Experimentally, Mo2Se3Te (alloy, P63/mmc) has an optical gap of 1.42 eV (1 layer, photoluminescence peak).
Q: What does LAK give for trigonal Mo2Se3Te (P3m1) (under an applied pressure of 4 GPa)?
A: The calculated lowest direct bandgap is 1.210 eV.